| Crystal | Symmetry | Method | Remark | Volume [Å³ per atom] | measured |
|---|---|---|---|---|---|
| LuBiO4 | C2/c | SevenNet-l3i5 (machine-learned potential) | - | 13.0 | - |
| CsRbAgAuSSe | P1 | HSE06 hybrid DFT | doubtful: the cells may differ in a second way, such as a distortion that only some of them made, so their differences needn't come from the stated change | 39.2 | - |
| Co3NiB4 | Cm | DFT (PBEsol) | - | 7.6 | - |
| KICl2 | C2/c | r2SCAN meta-GGA | - | 37.9 | KICl2 (P21/c): volume 33.47 Å³/atom (diffraction) |
| HfSn3O8 | P2 | HSE06 hybrid DFT | - | 11.9 | - |
| Ca2SiSe4 | Cmmm | r2SCAN meta-GGA | - | 27.2 | - |
| orthorhombic bismuth manganite | - | DFT (PBEsol) | - | 11.7 | - |
| Mo3Si4Ge2 | C2 | vdW-DF3-opt1 | - | 14.0 | - |
| InGa3N2As2 | P3m1 | r2SCAN meta-GGA | - | 17.7 | - |
| Fe4AsP3Se4 | P1 | HSE06 hybrid DFT | - | 14.4 | - |
| Ni5Pd3Cu4Sn4 | Pmmm | MACE-MPA-0 (machine-learned potential) | - | 14.3 | - |
| BaSrBi2NiTe2O12 | R3 | HSE06 hybrid DFT | - | 13.3 | - |
| TiNiAl2 | Cmcm | r2SCAN meta-GGA | - | 14.3 | - |
| alpha-bismuth oxide | - | SevenNet-0 (machine-learned potential) | - | 17.1 | volume 16.47 Å³/atom (diffraction) |
| ZrSe2I2 | C2/m | rVV10 | - | 32.9 | - |
| HfFeB4 | Cmmm | MACE-MPA-0 (machine-learned potential) | - | 8.5 | - |